First-principles data

DD-RSH-CAM with spin-orbit coupling predicts that BeSrGe2S6 [P1] has a computed excess of the least direct gap over the band gap by DD-RSH-CAM of 0.13 eV. HSE06 gives Mg2ZnS3 (magnesium zinc sulfide) [C2/m] a computed least direct gap of 2.73 eV. r2SCAN0 gives CsB2F7 [Pc] a computed band gap of 11.64 eV. r²SCAN gives WO3 [R-3c] a magnetic moment of 0.00 μB/atom. G0W0@r2SCAN predicts that ordered GaSe0.5S0.5 [P6_3mc] has a computed excess of the least direct gap over the band gap by G0W0, before the exciton of 0.05 eV. the learned potential PET-OMATPES, at its own relaxed structure and not DFT's predicts that K4V5O14 (potassium vanadium oxide) [C2] has a volume in a learned potential, at its own relaxed structure of 16.79 Å³ per atom, a formation energy in a learned potential, at its own relaxed structures of -2.483 eV per atom and an energy above rivals in a learned potential, at its own relaxed structures of 36 meV per atom. HSE06 predicts that AuBi2O2I3 [Cmme] has a computed band gap of 0.57 eV. r²SCAN predicts that intermetallic Li5GdAg4 [C2/m] has a magnetic moment of 0.00 μB/atom. r2SCAN+rVV10 gives K2CaHfSe4 (potassium calcium hafnium selenide) [P2/m] a mass that the first step gives off as Se of 6.4 %. In the lab, AlF3 (R-3c) shows a formation enthalpy of -1505 kJ/mol, or -3.9 eV/atom (298 K). r²SCAN predicts that ReO3-type aluminum trifluoride has a formation energy of -3.86 eV/atom. As measured, CdBiO2I (alloy, I4/mmm) has a band gap of 2.52 eV (nanostructure, optical absorption edge). G0W0 with spin-orbit coupling gives CdBiO2I [Amm2] a computed band gap of 2.80 eV. r2SCAN+rVV10 predicts that Nb2Rb2O5S [P4mm] has a shear modulus of 32 GPa and a Young's modulus of 82 GPa. PBEsol gives MnBa3SbF5 [P4/nmm] a magnetic moment of 0.00 μB/atom. PET-MAD, in a cluster expansion on structures that the potential relaxed and DFT didn't gives Al3B2P5O20 [C2] (pair: Al B) a disordering temperature by a learned potential's cluster expansion of 600 K, a temperature of full disorder by a learned potential's cluster expansion of 620 K, a share of antisites at 1000 K by a learned potential's cluster expansion of 60 % and an ordering energy by a learned potential's cluster expansion of 9 meV per atom. r2SCAN+rVV10 gives TlYZrS6 (thallium yttrium zirconium sulfide) [C2/m] a formation energy of -1.40 eV/atom. vdW-DF3-opt2 gives Ge2SbTe2 [R3m] a density of 6.17 g/cm³. When Cr2O3 (corundum, R-3c) is measured, the smallest direct gap is 3.2 eV (film, 300 K, UV-Vis-IR absorption). PBE gives Cr2O3 [R-3c] a computed least direct gap of 1.63 eV. r²SCAN predicts that La2BeCrO6 (lanthanum beryllium chromium oxide) [Fm-3m] has a volume of 10.7 Å³/atom. As measured, LuCrO3 (Pnma) has an ordered moment of 2.76 μB (for Cr, at 1.5 K, by neutron diffraction, on a powder). r2SCAN+U predicts that LuCrO3 (lutetium chromite) [Pnma] has a largest atomic moment of 2.38 μB, a magnetisation of 0.00 T and a lead of parallel spins over the best other order of -18 meV per magnetic atom. PBE gives Mo9P [I4/mmm] a density of 8.62 g/cm³, an energy above competing phases of 830 meV/atom, a cohesive energy of 5.34 eV/atom and a states at Fermi level of 1.05 per eV per atom. r²SCAN gives AuRuF6 (gold ruthenium fluoride) [P-1] a density of 5.97 g/cm³, an energy above competing phases of 42 meV/atom and a cohesive energy of 3.48 eV/atom. r²SCAN gives OsSbP [Pmn2_1] a density of 10.51 g/cm³ and a cohesive energy of 4.96 eV/atom. Experiment gives YOF (R-3m) a formation enthalpy of -1235 kJ/mol (powder, 298 K, oxide melt drop solution calorimetry). PBE gives rhombohedral YOF [R-3m] a formation energy of -3.87 eV/atom. PBE gives SbB3O6 [C2] a volume of 41.2 Å³/atom.